crystal & symmetry & system & measured & functional & remark & result \\
\hline
GeSb$_2$S$_4$ & - & two-dimensional crystal & - & SCAN & doubtful & electron affinity 5.95 eV \\
TaW$_3$Se$_4$Te$_4$ & P3m1, #156 & - & - & DFT-LDA & doubtful: it includes the strain energy of another functional's geometry & formation energy -0.31 eV/atom \\
MgCu$_2$ZrO$_4$ & P-6m2, #187 & - & - & PET-OMat-S (machine-learned potential) & without LO-TO splitting & highest zone-center phonon 521 cm-1 \\
Ba2ZrTiO6 & P4mm & -1.2% biaxial strain in the (001) plane & unstrained Ba2ZrTiO6 (alloy, Pm-3m): band gap = 3.3 eV (diffuse reflectance) & PBEsol+U & - & calculated band gap 2.23 eV \\
MnPbCl$_6$ & R3, #146 & - & - & r²SCAN & - & largest spin moment on one atom 3.035 μB \\
B2 RbCl & - & +3.6% uniaxial strain parallel to [110] & unstrained RbCl (Fm-3m): band gap = 8.5 eV & GGA-PBEsol & - & calculated band gap 4.82 eV \\
ScIn2Al3N6 & P3m1 & - & - & GGA-PBEsol & - & lattice constant a 3.290 Å; lattice constant c 16.30 Å; density 4.777 g/cm³; mean distance to the nearest neighbour 1.972 Å \\
SnBrI & - & sheet, on the lattice of PbBrI & - & MACE-MPA-0 (machine-learned potential) & - & lowest optical phonon at the zone centre (negative if imaginary) 33.94 cm⁻¹ \\